Crystal, Symmetry, Case, Method, Remark, Highest zone-center phonon frequency [cm-1], experiment
tetragonal Na2GeN2, I4/mmm, -, PBEsol, without LO-TO splitting, 956, -
CsZnTlH4, I4mm, -, r2SCAN, without LO-TO splitting, 1470, -
Mg2Pb2SnS5, R3m, -, PET-OMat-S+D3(BJ) (machine-learned potential), without LO-TO splitting, 327, -
cubic Cu4ZrLi, F-43m, -, PET-OMAD-S (machine-learned potential), without LO-TO splitting, 356, -
tetragonal IrNbTa2, P4/mmm, -, PET-OMat-S (machine-learned potential), without LO-TO splitting, 230, -
WSi3C4, Amm2, -, r2SCAN, without LO-TO splitting, 842, -
chalcopyrite copper aluminum telluride, -, -, PBEsol, without LO-TO splitting, 315, -
trigonal Ga2AgPd2Sc, P-3m1, -, PET-OMat-S (machine-learned potential), without LO-TO splitting, 225, -
chalcopyrite magnesium germanium diarsenide, -, external pressure of 1.5 GPa, r2SCAN, without LO-TO splitting, 304, -
α-quartz silicon dioxide, P3_221, "+6.75% shear, axes [1-100] and [0001]", r2SCAN, without LO-TO splitting, 1189, "unstrained SiO2 (P3221): highest zone-centre phonon = 1157 cm⁻¹ (1.5 K, infrared reflectivity fit)"
tetragonal In3AuSb2Te2, P-4m2, at the lattice parameters of AgIn3Sb2Te2, PBEsol, without LO-TO splitting, 175, -
monoclinic Zn2Ba4Sb3P, Cm, -, MACE-MPA-0 (machine-learned potential), without LO-TO splitting, 221, -
monoclinic PbSi3, C2/m, -, r2SCAN, without LO-TO splitting, 504, -
monoclinic NiRh2CoLa2, C2/m, -, MACE-MPA-0 (machine-learned potential), without LO-TO splitting, 208, -
trigonal germanium(IV) sulfide, P3_121, (0001) plane strained biaxially by -0.75%, CHGNet 0.3.0 (machine-learned potential), without LO-TO splitting, 325, -
tetragonal Cu2AgSbTe4, I-42m, external pressure of 2 GPa, PBEsol, without LO-TO splitting, 201, -
rhombohedral Sn2Pb2SeTe3, R3m, (0001) plane strained biaxially by -0.5%, PBEsol, without LO-TO splitting, 140, -
Co8Al3C, P422, on the lattice of W8Al3C, PET-OMat-S (machine-learned potential), without LO-TO splitting, 531, -
In2B2AsBi3, C2, -, r2SCAN, without LO-TO splitting, 529, -
monoclinic PtSn2HfS8, C2/m, (100) plane strained biaxially by +3%, HSE06, without LO-TO splitting, 340, -
trigonal AlCo2Si2, P-3m1, (10-10) plane strained biaxially by -0.75%, HSE06, without LO-TO splitting, 456, -
tetragonal gallium orthoniobate, I-4, -, r2SCAN, without LO-TO splitting, 1031, -
Zr2InAl, P4/mmm, +1% biaxial strain in the (100) plane, PET-MAD-S 1.6 (machine-learned potential), without LO-TO splitting, 304, -
tetragonal Al2CuNiZn2Ti2, P-4m2, -, PBEsol, without LO-TO splitting, 325, -
tetragonal CoCu2Ba2O2S2, I4/mmm, -, r2SCAN, without LO-TO splitting, 462, -
hexagonal Ga3AlAg6Sr2, P-6m2, -, r2SCAN, without LO-TO splitting, 266, -
RuPt5, Cmmm, -, PET-OMat-S (machine-learned potential), without LO-TO splitting, 186, -
monoclinic GaAl3In2As4P2, Cm, external pressure of 2 GPa, PBEsol, without LO-TO splitting, 398, -
Ca2CO4, Pnma, -, r2SCAN, without LO-TO splitting, 1045, -
RhPtZnGa, Pmmm, -, PBEsol, without LO-TO splitting, 231, -
orthorhombic AlIn3SbP3, Pmm2, -, PBEsol, without LO-TO splitting, 391, -
CsSrBiBr6, P312, -, optPBE-vdW, without LO-TO splitting, 153, -